Computed values

| Formula | Space group | Case | measured | Theory | Remark | Result |
|---|---|---|---|---|---|---|
| barium iron tantalate | P4/mmm | N-on-O substitution (next to 1 Fe and 1 Ta), x_N = 16.7% | - | LAK | - | electronic DOS in a window of about ±0.4 eV centered on the Fermi energy 0.093 states/eV per atom; spin polarization near the Fermi level 70.30 %; total spin magnetic moment of the cell 4 μB; largest on-site spin moment 3.449 μB |
| TiNbSi<sub>4</sub> | Amm2 | - | - | GGA-PBE | doubtful: it includes the strain energy of another functional's geometry | ΔH<sub>f</sub> -0.48 eV/atom |
| Sc4In3N7 | C2/m | Pb substituting for In (site 1 of 2), 8.33% Pb | - | r²SCAN | - | length of lattice vector a 10.27 Å; lattice parameter b 4.581 Å; lattice constant c 7.252 Å; mean distance between the dopant and its 6 nearest neighbours 2.409 Å; relative change in volume per atom 1.075 % |
| SnGeS<sub>2</sub>Se<sub>2</sub> | P2<sub>1</sub>/m | - | - | optB88-vdW | doubtful: it includes the strain energy of another functional's geometry | ΔH<sub>f</sub> -0.29 eV/atom |
| rock-salt calcium telluride | Fm-3m | - | optical gap = 4.1 eV | WC | - | theoretical widest DOS gap near the Fermi level E<sub>F</sub> 1.439 eV; theoretical HOMO-LUMO energy gap ΔE<sub>HL</sub> 1.439 eV |
| CaPd2As2 | I4/mmm | neutral As-on-Pd antisite, 25-atom cell, from the pure elements | - | r²SCAN | - | defect formation energy 2.21 eV |
| germanium | P4<sub>3</sub>2<sub>1</sub>2 | - | - | GGA-PBEsol | - | theoretical smallest valence-to-conduction band gap at the same k-point 0.439 eV |
| NbWO<sub>4</sub> | P-42<sub>1</sub>m | - | - | r²SCAN | - | electronic DOS in a window of about ±0.4 eV centered on the Fermi energy 0.341 states/eV per atom |
| TaWSe<sub>4</sub> | P-6m2 | - | - | rev-vdW-DF2 | - | electronic DOS in a window of about ±0.4 eV centered on the Fermi energy 0.372 states/eV per atom |
| CdZnTe<sub>2</sub> | Cm | (010) facet, 6.6 Å slab | - | GGA-PBE | - | ionization potential (IP) 5.22 eV |
| MoWTa2P4 | Amm2 | - | - | r2SCAN+SOC | - | electronic DOS in a window of about ±0.4 eV centered on the Fermi energy 0.327 states/eV per atom |
| HfO2 | P42/nmc | (100) surface, 7.2 Å film | HfO2 (phase not stated): electron affinity = 2.7 eV | HSE06@PBE | - | conduction band minimum below the vacuum level 1.57 eV |
| FeMn | P4/mmm | (101) surface, 4.0 Å film | - | LDA | doubtful | vacuum work function 5.10 eV |
| Au3Sb4Sn2 | P-3m1 | - | - | PBE+D3(BJ) | - | electronic DOS in a window of about ±0.4 eV centered on the Fermi energy 0.365 states/eV per atom |
| Ba<sub>4</sub>Zn<sub>2</sub>BiSb<sub>3</sub> | Cm | - | - | PET-OMAD-S (machine-learned potential) | - | average volume per atom 35.1 Å³ per atom |
| IrCoSi2 | P21 | (100) surface, 13.7 Å film | - | PET-OMat-S (machine-learned potential) | - | specific surface energy 1.96 J m-2 |
| auric oxide | Fdd2 | (010) facet, 13.0 Å slab | - | HSE06@PBE | doubtful: the step to a band edge, which was taken from another method's bands, may not hold here | conduction band minimum below the vacuum level 6.41 eV |
| lithium arsenide | P6/mmm | neutral As vacancy defect, supercell of 32 atoms | - | PBE0 | - | theoretical HOMO-LUMO energy gap ΔE<sub>HL</sub> 0.000 eV; total spin magnetic moment of the cell 1 μB; largest on-site spin moment 0.016 μB |
| NbIrGe | Pnma | (010) facet, 7.8 Å slab | - | PET-OMat-S (machine-learned potential) | - | specific surface energy 2.07 J m-2 |
| TiVNb<sub>2</sub>O<sub>8</sub> | Immm | - | - | GGA-PBEsol | - | ΔH<sub>f</sub> -2.76 eV/atom |
| VMnB2 | Amm2 | - | - | MACE-MPA-0 (machine-learned potential) | - | K<sub>0</sub> 232 GPa |
| SnGeO4 | Pmn21 | (100) surface, 6.1 Å film | - | GGA-PBEsol | - | conduction band minimum below the vacuum level 6.30 eV |
| SnSi<sub>5</sub> | P31m | - | - | GGA-PBE | - | length of lattice vector a 6.898 Å; lattice constant c 6.591 Å |
| Bi<sub>3</sub>SbTe<sub>6</sub> | Pm | - | - | PBE+D3(BJ) | - | average layer-to-layer distance 10.24 Å |